Simulation summary

| Crystal | Space group | System | Functional | Result | experiment |
|---|---|---|---|---|---|
| HBO2 | Cc | - | r2SCAN | ρ 2.58 g/cm^3 | HBO2 (cubic, P-43n): density 2.487 g/cm³ (single crystal) |
| PtTe2 | P-3m1 | - | r2SCAN+rVV10 | average volume per atom 25.0 Å3/atom | volume 24.43 Å³/atom (diffraction) |
| Ca3 Ge1 S4 | R3m | - | HSE06 | computed energy gap 1.62 eV | - |
| Ba2 Bi1 Sb2 | Immm | wavelength: 1550, thickness: 10 | PBEsol | lowest of the three principal plasma energies 1.24 eV; second-largest principal plasma energy ħω_p as a fraction of the largest 0.51; 1550 nm reflectivity 48 %; plasmonic FOM (−Re ε/Im ε) at 1550 nm 0.24; color coordinate L* 76; a* (CIE 1976 L*a*b*) 0.00 | - |
| KHgSbSe3 | P213 | - | r2SCAN | magnetization M 0.00 Bohr magnetons per atom | - |
| antiperovskite Sr3BiN | - | - | HSE06 | average volume per atom 28.4 Å3/atom | - |
| ilmenite-type ZnGeO3 | R-3 | - | r2SCAN | r2SCAN high-frequency relative permittivity 3.99 | - |
| Ag2 Cu2 Rb1 S1 Se2 | Cmcm | - | PBE | computed energy gap 0.00 eV | - |
| chalcopyrite ZnGeP2 | I-42d | - | r2SCAN+rVV10 | formation energy per atom -0.28 eV/atom | formation enthalpy -96.7 kJ/mol |
| B3 Cs1 O5 | P2_12_12_1 | gap: HSE06, wavelength: 589, thickness: 500 | r2SCAN with independent particles and HSE06's gap | polarization anisotropy of the absorption onset 0.13 eV; α at λ = 589 nm 0.00 per μm; high-frequency dielectric constant ε∞ in the independent-particle approximation 2.45; Abbe value 78.6 | - |
| Br6 Ra2 Sr1 | Immm | - | r2SCAN+rVV10 | static dielectric constant 7.2 | - |
| Au4 Ge4 Li1 Mg3 | I-42m | treated as non-magnetic | r2SCAN | ρ 8.27 g/cm^3; cohesive energy (E_coh) 3.33 eV/atom; Fermi-level density of states 0.332 per eV per atom | - |